Calculated properties

## Pb4SeTe3 (P3m1, #156)
SCAN results
V/N: 41 A^3/atom

## BaZrS3 (P63/mmc)
DFT (LDA) results
V/N: 23 A^3/atom

## ReBaO3 (Pm-3m, #221), +1.5% isotropic strain within the (111) plane
DFT-PBE results
V/N: 13 A^3/atom

## AlAgPd2Li4 (R-3m, #166)
MACE-MPA-0 (machine-learned potential) results
V/N: 14 A^3/atom

## TiSnS4 (P3m1), -2.25% uniaxial strain along [11-20]
PBE+D3(BJ) results
V/N: 20 A^3/atom

## ZnMg5S6 (C2/m, #12), -2% uniaxial deformation along [100]
DFT-PBEsol results
V/N: 17 A^3/atom

## Sn8Ag3Au5 (P-3m1, #164)
DFT-PBE results
V/N: 24 A^3/atom

## GeSi5C5Sn (R3)
DFT-PBE results
V/N: 13 A^3/atom

## Au3CuSn4 (P2/m), -0.8% biaxial strain in the (010) plane
PET-MAD-S 1.6 (machine-learned potential) results
V/N: 22 A^3/atom

## SnSiO4 (F222, #22)
DFT-PBE results
V/N: 18 A^3/atom

## wurtzite GaAs, +3% isotropic strain within the (0001) plane
MACE-MPA-0 (machine-learned potential) results
V/N: 25 A^3/atom
observed: unstrained GaAs (F-43m): volume 22.59 Å³/atom (diffraction)

## CoVZrSi2 (I-4m2, #119)
SevenNet-0 (machine-learned potential) results
V/N: 15 A^3/atom

## Y2ScNb (Pmm2)
PET-OMat-S (machine-learned potential) results
V/N: 26 A^3/atom

## low quartz (SiO2), +1.2% isotropic strain within the (0001) plane
DFT-r2SCAN results
V/N: 13 A^3/atom
observed: unstrained SiO2 (P3221): volume 12.54 Å³/atom (diffraction)

## NiIrSi4 (P4/mmm, #123)
DFT (LDA) results
V/N: 14 A^3/atom

## SrCsF3 (Pm-3m, #221)
PET-MAD-S 1.6 (machine-learned potential) results
V/N: 22 A^3/atom

## ZnSn2CdO4 (P4/nmm, #129)
PBE+D3(BJ) results
V/N: 16 A^3/atom

## TiMg2GeO6 (R3, #146)
DFT-PBE results
V/N: 10 A^3/atom

## Bi2Pd2ZrSr (R3m, #160), +1% uniaxial deformation along [1-100]
PET-OMAD-S (machine-learned potential) results
V/N: 25 A^3/atom

## 1T-SnSe2 (P-3m1, #164), -1.5% uniaxial deformation along [0001]
PBE+D3(BJ) results
V/N: 25 A^3/atom
observed: unstrained SnSe2 (P-3m1): volume 25.73 Å³/atom (diffraction)

## NbFeBa2O6 (P4/mmm, #123), ferromagnetic order
DFT-PBEsol results
V/N: 13 A^3/atom

## half-Heusler BiNiLu (F-43m, #216)
DFT-r2SCAN results
V/N: 21 A^3/atom

## Hg3Mg3BeSe7 (R3m, #160)
DFT (LDA) results
V/N: 25 A^3/atom

## GaIn3Te2S2 (P3m1, #156), +0.75% isotropic strain within the (0001) plane
PET-MAD-S 1.6+D3(BJ) (machine-learned potential) results
V/N: 30 A^3/atom